Calculated properties

- PtTe2, sheet: GGA-PBEsol (remark: without LO-TO splitting) top optical phonon 182 cm⁻¹
- Al2PSb (R3m), on the lattice of Al2PAs: PET-OMat-S (machine-learned potential) (remark: without LO-TO splitting) top optical phonon 473 cm⁻¹
- CoFePt2Ni4 (Pmmm): PET-OMat-S (machine-learned potential) (remark: without LO-TO splitting) top optical phonon 245 cm⁻¹
- MgGa2C2 (P-6m2): PET-OMat-S (machine-learned potential) (remark: without LO-TO splitting) top optical phonon 768 cm⁻¹
- VHfO₄ (R3̄m): SevenNet-0 (machine-learned potential) (remark: without LO-TO splitting) top optical phonon 606 cm⁻¹
- 4H-Si: Tersoff (force field) (remark: without LO-TO splitting) top optical phonon 536 cm⁻¹ [experimental value: Si (Fd-3m): highest zone-centre phonon = 520 cm⁻¹ (Raman scattering)]
- zinc-blende GaSb, (001) plane strained biaxially by +3%: SevenNet-0 (machine-learned potential) (remark: without LO-TO splitting) top optical phonon 176 cm⁻¹ [experimental value: unstrained GaSb (zinc blende, F-43m): highest zone-centre phonon = 225.6 cm⁻¹ (Raman scattering)]
- GaCa₂LiO₄ (P4/mmm): MACE-MPA-0 (machine-learned potential) (remark: without LO-TO splitting) top optical phonon 560 cm⁻¹
- VNb₃O₈ (P2/m): SevenNet-0 (machine-learned potential) (remark: without LO-TO splitting) top optical phonon 659 cm⁻¹
- TiNaNBr (R3m): PET-OMat-S (machine-learned potential) (remark: without LO-TO splitting) top optical phonon 401 cm⁻¹
- HgS (P3₂21): GGA-PBE (remark: without LO-TO splitting) top optical phonon 337 cm⁻¹ [experimental value: highest zone-centre phonon = 347.6 cm⁻¹ (cinnabar, powder, Raman spectroscopy)]
- InAlO3 (R3c): MACE-MPA-0 (machine-learned potential) (remark: without LO-TO splitting) top optical phonon 650 cm⁻¹
- Sn₂GeC₂ (Imm2): PET-OMAD-S (machine-learned potential) (remark: without LO-TO splitting) top optical phonon 790 cm⁻¹
- ordered Hf₀.₅Zr₀.₅O₂ (P4̄m2), (100) plane strained biaxially by +1.5%: GGA-PBEsol (remark: without LO-TO splitting) top optical phonon 648 cm⁻¹
- ZnTe (F4̄3m): rSCAN (remark: without LO-TO splitting) top optical phonon 175 cm⁻¹ [experimental value: highest zone-centre phonon = 176.8 cm⁻¹ (inelastic neutron scattering at room temperature)]
- Na2SeO (P31m): GGA-PBEsol (remark: without LO-TO splitting) top optical phonon 573 cm⁻¹